When CsCNSe (Pnma) is calculated with PBEsol, the calculated band gap is 3.73 eV.
We ran r2SCAN on InGaNAs (R3m) and found that its calculated band gap is 0.00 eV.
When hexagonal AsBr2RbSn2 (P-6m2) (under +0.75% shear between [1-100] and [11-20]) is calculated with HSE06 (remark: doubtful: the step to a band edge, which was taken from another method's bands, may not hold here), the calculated band gap is 0.00 eV.
We ran PBE0@PBE on Au2ClBr (I41md) (-1.2% biaxial strain in the (001) plane) and found that its calculated band gap is 3.69 eV.
We ran r2SCAN on Be12Co (I4/mmm) (-1.5% biaxial strain in the (001) plane) and found that its calculated band gap is 0.00 eV.
When cubic BaZrO3 (Pm-3m) (+2% biaxial strain in the (110) plane, other dimensions held) is calculated with PBEsol, the calculated band gap is 2.93 eV. In experiments on unstrained BaZrO3 (Pm-3m), the band gap is 4.97 eV (powder, 295 K, diffuse reflectance).
When Al3B5N8 (C2) is calculated with HSE06@PBE, the calculated band gap is 4.33 eV.
When β-LiAl (Fd-3m) (+1% uniaxial strain along [001]) is calculated with PBE+D3(BJ), the calculated band gap is 0.00 eV. In the lab, unstrained LiAl (NaTl type, Fd-3m) shows a band gap of 0 eV (metallic, no gap).
We ran HSE06 on Ga$_2$Al$_3$P$_2$As$_3$ (Imm2) and found that its calculated band gap is 2.10 eV.
When HfTi3O8 (C2/m) is calculated with PBE, the calculated band gap is 1.93 eV.
We ran PBE+D3(BJ) on NaBr$_2$Cl (P4/mmm) and found that its calculated band gap is 0.97 eV.
We ran PBE+D3(BJ) on Sn$_3$GeSe$_8$ (P2/m) (uniaxial strain ∥ [100]: -1%) (remark: doubtful: the gap is so narrow that the bands may be crossed or inverted) and found that its calculated band gap is 0.06 eV.
We ran PBEsol on rock-salt strontium sulfide (Fm$\bar{3}$m) and found that its calculated band gap is 2.30 eV. As measured, it has a band gap of 4.3 eV (rock salt, indirect).
When RbZr$_2$PCl$_6$ (P4/mmm) is calculated with r2SCAN+rVV10, the calculated band gap is 0.00 eV.
When InGaN$_2$ (P3m1) is calculated with PBEsol, the calculated band gap is 0.28 eV. Experiment gives In0.5Ga0.5N (alloy, wurtzite, P63mc) a band gap of 1.75 eV (film, 295 K, optical absorption).
We ran HSEsol on AlGaO$_3$ (R32) and found that its calculated band gap is 5.84 eV. Experimentally, AlGaO3 (alloy, R-3c) has a band gap of 6.45 eV (film, XPS energy-loss onset).
When scandium monotelluride (P6$_3$/mmc) is calculated with SCAN, the calculated band gap is 0.00 eV.
When BaCd$_2$S$_3$ (Cmmm) (at the lattice parameters of SrCd$_2$S$_3$) is calculated with PBEsol, the calculated band gap is 0.00 eV.
We ran LAK on HfPtSi (F$\bar{4}$3m) and found that its calculated band gap is 1.61 eV.
When YbMg$_2$Bi$_2$ (P$\bar{3}$m1) ((0001) in-plane biaxial strain of +2.4%) is calculated with HSE06 (remark: 4f levels left out), the calculated band gap is 0.58 eV. Experiment gives unstrained YbMg2Bi2 (P-3m1) a band gap of 0.3 eV (powder, thermal gap from Arrhenius fit of intrinsic resistivity).
When Ti$_6$CN$_5$ (P2/m) (uniaxial strain ∥ [010]: -3%) is calculated with LDA, the calculated band gap is 0.00 eV.
When IrPt$_2$PdSi$_4$ (Pm) ((001) in-plane biaxial strain of +2%) is calculated with r2SCAN, the calculated band gap is 0.00 eV.
When MoSeTe (P6$_3$mc) is calculated with GW (G0W0 from LDA) (remark: doubtful), the calculated band gap is 0.86 eV.
When In$_3$AlSb$_2$As$_2$ (C2) is calculated with PBEsol0, the calculated band gap is 1.14 eV.
When aluminum antimonide (F$\bar{4}$3m) (uniaxial ε_[001] = +3%, ε$_⊥$ = 0) is calculated with B3LYP, the calculated band gap is 2.37 eV. In the lab, unstrained AlSb (zincblende, F-43m) shows a band gap of 1.6 eV (0 K).
We ran PBE on NbSi$_6$C$_7$ (R3m) ((0001) in-plane biaxial strain of +2%) and found that its calculated band gap is 0.00 eV.
We ran HSE03 on Cs$_2$InYBr$_6$ (Fm$\bar{3}$m) (at the lattice parameters of Cs$_2$NaYBr$_6$) and found that its calculated band gap is 2.54 eV.
When GeBi2Sb2Te7 (P-3m1) is calculated with rev-vdW-DF2, the calculated band gap is 0.25 eV.
We ran PBEsol on In$_2$GaAl$_3$P$_6$ (Cm) (uniaxial strain ∥ [010]: +1%) and found that its calculated band gap is 1.35 eV.
When Ir2Si3 (P-3m1) is calculated with PBE, the calculated band gap is 0.00 eV.
When Ru7Rh (Amm2) is calculated with rSCAN, the calculated band gap is 0.00 eV.
When GaAl$_3$N$_4$ (Pm) (Pm-type order, 33% pairs of dissimilar atoms) is calculated with PBE, the calculated band gap is 3.56 eV. Experiment gives GaAl3N4 (alloy, P63mc) a band gap of 5.2 eV (film, doped, 295 K, photoluminescence).